Calculated properties

tungsten sulfide (WS2) [P63/mmc, no. 194], -3% (0001) biaxial strain, out-of-plane dimension fixed by PBE+D3(BJ) → static dielectric constant ε_0 12
1T-HfSe2, +1.6% strain along [11-20], no Poisson relaxation by PBE+D3(BJ) (remark: doubtful) → static dielectric constant ε_0 42; vs experimental value: unstrained HfSe2 (P-3m1): static permittivity = 38.2 (in the basal plane, infrared reflectivity)
TiSiC2 [P63mc], +1.6% biaxial strain in the (11-20) plane by DFT-PBE (remark: doubtful) → static dielectric constant ε_0 20
InAl2P3 [P3m1] by DFT (LDA) → static dielectric constant ε_0 11
monoclinic SrC2, uniaxial strain ε = -3% along [001] by DFT-PBE → static dielectric constant ε_0 9
B1 MgS, +2% (001) biaxial strain, out-of-plane dimension fixed by DFT (LDA) → static dielectric constant ε_0 17; vs experimental value: unstrained MgS (rock salt, Fm-3m): static permittivity = 11
ordered Ge0.5Sn0.25Si0.25O2 [Pmmm, no. 47] by DFT-PBEsol → static dielectric constant ε_0 17
scandium aluminum nitride (Sc2AlN3) [R3, no. 146], same cell size and shape as Ga2AlN3 by DFT-PBE → static dielectric constant ε_0 11
Ca1 Cl1 H1 [P63/mmc, no. 194] by DFT-PBE → static dielectric constant ε_0 14
wurtzite AlSb [P63mc, no. 186] by DFT-PBEsol (remark: doubtful) → static dielectric constant ε_0 13; vs experimental value: AlSb (cubic, F-43m): static permittivity = 11.21
indium aluminum phosphide (In2AlP3) [Imm2, no. 44] by DFT-PBEsol (remark: doubtful) → static dielectric constant ε_0 13
sulvanite Cu3NbSe4 [P-43m, no. 215] by DFT-PBEsol → static dielectric constant ε_0 8
delafossite CuRhO2, ε_biax = -1.5% in the (0001) plane by DFT-PBEsol (remark: doubtful) → static dielectric constant ε_0 14
ordered Ge0.5Si0.5O2 [Cmmm, no. 65], uniaxial strain ε = +1.2% along [001] by DFT-PBEsol → static dielectric constant ε_0 12
vacancy-ordered double perovskite Rb2SnCl6 [Fm-3m], +1.5% uniaxial strain along [110] by DFT-PBEsol → static dielectric constant ε_0 8
ordered BaZr0.5Ti0.5O3 [Fm-3m, no. 225], at a pressure of 15 GPa by DFT-PBE → static dielectric constant ε_0 53
cadmium tin sulfide (CdSnS2) [R3m, no. 160] by PBE+D3(BJ) (remark: doubtful) → static dielectric constant ε_0 14
alpha-LiAlO2 [R-3m], -1.5% uniaxial strain along [0001] by DFT (r2SCAN) → static dielectric constant ε_0 11
strontium zinc nitride (Sr2ZnN2) [I4/mmm, no. 139], ε_biax = +2% in the (100) plane by DFT-PBEsol (remark: doubtful) → static dielectric constant ε_0 18
alpha-Li3N by DFT-PBE (remark: doubtful) → static dielectric constant ε_0 11; vs experimental value: static permittivity = 6 (along c, infrared reflectivity)
calcium titanium tin oxide (Ca2TiSnO6) [Pmm2, no. 25] by DFT-PBE → static dielectric constant ε_0 64
Ga6P5As [P3m1], +2.25% shear strain between [0001] and [1-100] by DFT-PBEsol (remark: doubtful) → static dielectric constant ε_0 13
TiHfO4 [Pnc2] by DFT-PBEsol → static dielectric constant ε_0 33; vs experimental value: TiHfO4 (alloy, Pbcn): static permittivity = 33 (293 K, dielectric measurement at 1 kHz)
ordered SnS1.5Se0.5 [P3m1, no. 156], at a pressure of 1.5 GPa by PBE+D3(BJ) (remark: doubtful) → static dielectric constant ε_0 17
sphalerite (ZnS), +3.6% shear deformation between [001] and [110] by DFT (r2SCAN) → static dielectric constant ε_0 9; vs experimental value: unstrained ZnS (β, F-43m): static permittivity = 8.3
O8 Si2 Ta1 Y1 [I-4m2, no. 119] by DFT-PBE → static dielectric constant ε_0 13
HgZn3S2Se2 [P3m1] by DFT-PBEsol (remark: doubtful) → static dielectric constant ε_0 12
hexagonal La2O3 [P-3m1] by DFT-PBEsol → static dielectric constant ε_0 26; vs experimental value: static permittivity = 30 (approximate value)
LiH [Fm-3m], +1.6% uniaxial strain along [111], other dimensions held by PBEsol+D3(BJ) → static dielectric constant ε_0 13; vs experimental value: unstrained LiH (Fm-3m): static permittivity = 12.9 (298 K, 7Li isotope)
Al2AsSb [P-4m2] by DFT-PBE (remark: doubtful) → static dielectric constant ε_0 13
strontium hafnium oxide (SrHfO3) [Imma, no. 74], uniaxial strain ε = +1% along [100] by DFT-PBEsol → static dielectric constant ε_0 35; vs experimental value: unstrained SrHfO3 (Pnma): static permittivity = 31 (ceramic, at 1 MHz)
As1 Ba1 Mg2 P1 [P4mm, no. 99] by DFT-PBE (remark: doubtful) → static dielectric constant ε_0 14